Calculated properties

Compound & Space group & Case & Theory & Remark & Result & lab value \\
\hline
cubic FeLaO$_3$ & Pm$\bar{3}$m, cubic & P = 4 GPa & LAK & - & D(E) averaged from about 0.2 eV below to about 0.2 eV above E$_F$ 0.226 states/eV per atom; spin polarization around the Fermi energy -17.53 % & - \\
ordered Hg$_{0.25}$Zn$_{0.75}$S & P3m1, trigonal & +1.5% (0001) biaxial strain, out-of-plane dimension fixed & PBE & without LO-TO splitting & maximum zone-center phonon frequency (no LO-TO splitting) 310 1/cm & - \\
2H-SiC & P6$_3$mc, hexagonal & starting from the wurtzite structure & r2SCAN & - & V/N 10.3 Å³ per atom & volume = 10.34 Å³/atom (diffraction) \\
LuNiFeO4 & R3m & +3.6% biaxial strain in the (0001) plane, other dimensions held & PBE & - & mean NN distance 2.022 Å; shortest Ni nearest-neighbour distance 1.982 Å; longest Ni–X distance (X = first-shell neighbor) 2.089 Å & - \\
rocksalt TiC & Fm$\bar{3}$m, cubic & P = 8 GPa & LDA & without LO-TO splitting & maximum zone-center phonon frequency (no LO-TO splitting) 580 1/cm & - \\
GaIn$_2$Li$_4$As & R$\bar{3}$m, rhombohedral & +1.6% [11$\bar{2}$0] uniaxial strain & PBE & - & V/N 18.4 Å³ per atom & - \\
B$_2$NP & Amm2, orthorhombic & - & r²SCAN+D3(BJ) & - & lattice parameter along the a axis 7.052 Å; b lattice parameter 2.831 Å; cell parameter along the c axis 15.06 Å; density 2.207 g/cm^3; mean NN distance 1.577 Å; shortest N nearest-neighbour distance 1.412 Å & - \\
Si$_2$GeO$_6$ & C2, monoclinic & biaxially strained by +1.6% in the (010) plane & HSE06@PBE & - & computed min. direct gap 6.568 eV & - \\
ReMoW$_2$Se$_8$ & P3m1, trigonal & -2% [1$\bar{1}$00] uniaxial strain & PBE+D3(BJ) & - & D(E) averaged from about 0.4 eV below to about 0.4 eV above E$_F$ 0.245 states/eV per atom; largest single-site spin moment (m$_{max}$) 0.000 μB; strain energy 4.192 meV/atom; uniaxial stress (+ tensile, − compressive) -3.273 GPa & - \\
ordered Sn$_{0.125}$Si$_{0.875}$ & Pm, monoclinic & - & AM05 & - & V/N 21.6 Å³ per atom & - \\
InGa3Al2N6 & P3m1 & - & PET-MAD-S 1.6 (machine-learned potential) & - & bulk modulus 182 GPa & - \\
ordered ZnS$_{0.25}$Se$_{0.5}$Te$_{0.25}$ & P3m1, trigonal & biaxially strained by +1.6% in the (0001) plane & r2SCAN & - & computed min. direct gap 0.915 eV & - \\
ZrSrSi$_2$ & Amm2, orthorhombic & - & PBEsol & - & N(E$_F$) 0.517 states/eV per atom; mean Fermi speed 3.983 10⁵ m/s; G$_H$ 42.98 GPa; VRH-averaged elastic modulus E 104.3 GPa; Poisson's ratio (Hill) 0.214; polycrystalline longitudinal elastic wave velocity v$_l$ 5.146 km/s & - \\
LiScF4 & R-3m & - & PBEsol & doubtful & harmonic average of the effective mass of holes over crystal directions 2.431 m0 & - \\
zincblende ZnO & - & - & PBE+D3 & - & V/N 12.2 Å³ per atom & ZnO (P63mc): volume = 11.90 Å³/atom (298 K, diffraction) \\
ordered Mg$_{0.5}$Cd$_{0.5}$SnO$_3$ & R3, rhombohedral & biaxially strained by +1% in the (0001) plane & HSE06@PBE & - & computed min. direct gap 3.098 eV & - \\
Al$_2$GaN$_3$ & Cm, monoclinic & Cm configuration, 44% heteroatomic pairs & HSE06@PBE & - & computed min. direct gap 4.476 eV & Al2GaN3 (alloy, P63mc): band gap = 4.87 eV (film, optical transmittance and reflectance) \\
monoclinic NiP$_2$ & C2/c, monoclinic & biaxially strained by +1.6% in the (100) plane & r2SCAN & without LO-TO splitting & maximum zone-center phonon frequency (no LO-TO splitting) 445 1/cm & - \\
Al$_2$PdZn & Fm$\bar{3}$m, cubic & - & PET-OMAD-S (machine-learned potential) & doubtful: the cell is unstable against strain in DFT & stiffness matrix element C11 71.14 GPa; stiffness matrix element C12 131.2 GPa; stiffness matrix element C44 30.52 GPa & - \\
Th2Sn & I4/mcm & - & PET-MAD-S 1.6 (machine-learned potential) & - & bulk modulus 64 GPa & - \\
VHf$_2$WO$_8$ & Pm, monoclinic & at the lattice parameters of WTi$_2$VO$_8$ & r2SCAN & - & D(E) averaged from about 0.4 eV below to about 0.4 eV above E$_F$ 0.207 states/eV per atom; spin polarization around the Fermi energy 66.79 %; largest single-site spin moment (m$_{max}$) 1.295 μB & - \\
AlLiO$_2$ & P6$_3$/mmc, hexagonal & - & RPBE & - & computed E$_{gap}$ 4.12 eV & - \\
ordered Sn$_{0.375}$Si$_{0.625}$ & P3m1, trigonal & at the lattice parameters of Ge$_3$Si$_5$ & LAK & - & D(E) averaged from about 0.2 eV below to about 0.2 eV above E$_F$ 0.200 states/eV per atom & - \\
Li$_8$S$_3$O & Pm$\bar{3}$m, cubic & biaxially strained by +0.75% in the (001) plane & r2SCAN & - & average electron effective mass 0.46 m0 & - \\